Calculated properties

PET-OMATPES (a learned potential that was trained on r2SCAN), at its own relaxed structure and not DFT's run on orthorhombic chromous chloride (No. 58) finished: formation enthalpy = -1.47 eV/atom [experiment: formation enthalpy = -395.4 kJ/mol (orthorhombic, 298 K)]
AM05 run on natrotantite (Ta4Na2O11) finished: theoretical band gap = 3.53 eV [experiment: band gap = 4.3 eV (powder)]
HSE06 run on β-yttrium trifluoride finished: cell length a = 6.222 Å, cell parameter along the b axis = 6.872 Å, c-axis lattice parameter = 4.628 Å [experiment: a = 6.367, b = 6.858, c = 4.393 Å (orthorhombic beta-YF3 type, 293 K, Pnma setting, X-ray diffraction, on the paper's own axes)]
BEEF-vdW run on hauerite (manganese disulfide) (No. 205) finished: cell length a = 6.109 Å [experiment: a = 6.101 Å (hauerite)]
G0W0@r2SCAN run on β-cadmium tellurite (No. 62), with r2SCAN cell and atomic positions finished: theoretical Eg^dir = 4.45 eV
r²SCAN run on C15 ZrV2 (Fd-3m) finished: cell volume per atom = 17.3 Å³ per atom [experiment: volume = 17.01 Å³/atom (diffraction)]
MS2 run on orthorhombic Re2P (No. 62) finished: shear modulus (isotropic average) = 204 GPa, E (polycrystalline average) = 506 GPa, Poisson's ratio (polycrystalline average) = 0.242, elastic stiffness constant C11 = 693 GPa, elastic stiffness constant C12 = 222 GPa, elastic stiffness constant C13 = 207 GPa
PBEsol run on cubic Fe4LaSb12 (No. 204) finished: cell length a = 9.053 Å [experiment: a = 9.139 Å (filled skutterudite)]
revPBE run on Rb4Ge(P2Se6)2 (Pca21) (remark: it relaxed far from the starting structure) finished: cell volume per atom = 38.4 Å³ per atom [experiment: volume = 30.18 Å³/atom (293 K, diffraction)]
PBE+D3 run on tetragonal Mn2BaSb2 (No. 139) (remark: D3 may have made this false) finished: m_spin(Mn) = 3.62 μB [experiment: ordered moment = 3.83 μB (for Mn, at 6 K, by neutron diffraction, on a single crystal)]
r2SCAN+U run on spessartine garnet Al2Mn3Si3O12 finished: elastic stiffness constant C33 = 309 GPa, elastic stiffness constant C44 = 93.1 GPa, elastic stiffness constant C66 = 93.1 GPa [experiment: C44 = 95.2 GPa (spessartite, garnet, single crystal, 298 K, 95 mol% spessartite)]
RPBE run on tetragonal Au2LaGe2 (No. 139) finished: cell volume per atom = 22.0 Å³ per atom